Calculated properties

formula  space group  system  method  result  experiment
In4GaP3As2  Cm, no. 8  -  B1WC  calculated smallest direct gap 1.068 eV  -
Rb3TaSe3Te  Cmc21  -  WC  calculated smallest direct gap 1.911 eV  -
C13H17F2N5O2Pt  P-1, no. 2  -  HSE06+D3(BJ)  calculated smallest direct gap 2.631 eV; hole mass (harmonic mean over directions) 1.016 m_e  -
NaMnPO5  P-1, no. 2  -  DFT-HSE06  calculated smallest direct gap 2.455 eV; largest spin moment on one atom 2.746 μB  -
VS2H  R3m, no. 160  -  DD-RSH-CAM  calculated smallest direct gap 2.747 eV  -
Fr2AsOF5  I4mm, no. 107  -  r2SCAN+D3(BJ)  calculated smallest direct gap 4.087 eV  -
CBr3F3Ge  C2/m  at 4 GPa  r2SCAN+rVV10  calculated smallest direct gap 3.596 eV  -
NaLiZnS2  P3m1, no. 156  (0001) plane strained biaxially by +1.5%, remaining dimensions unchanged  DFT-HSE06  calculated smallest direct gap 2.901 eV; hole mass (harmonic mean over directions) 0.758 m_e  unstrained NaLiZnS2 (alloy, P-3m1): band gap 3.41 eV (UV-Vis transmission)
LaGaTeSe  Pm, no. 6  -  vdW-DF-C09  calculated smallest direct gap 0.802 eV  -
InGa2Al2P5  C2221  -  DFT-HSE06  calculated smallest direct gap 2.310 eV  -
Sr2LuInTe4  P2/m, no. 10  in the unit cell of Sr2LaInTe4  B1WC  calculated smallest direct gap 1.415 eV  -
C4H6N2S2Sn  Pmmn  at 1 GPa  revM11  calculated smallest direct gap 10.34 eV  -
La2Te2S  R-3m  -3% biaxial strain in the (0001) plane  HSE06+D3  calculated smallest direct gap 1.607 eV; hole mass (harmonic mean over directions) 0.537 m_e; energy relative to the unstrained cell 14.07 meV/atom; mean in-plane stress, positive in tension -2.282 GPa  -
C17H22B10  P-1, no. 2  -  AK13  calculated smallest direct gap 2.227 eV  -
K2ZrTiO6  Cm, no. 8  uniaxially strained by +1.6% along [100], zero transverse strain  DD-r2SCANH  calculated smallest direct gap 5.068 eV  -
BaRhO6Cl  P312, no. 149  -  B1WC  calculated smallest direct gap 2.337 eV  -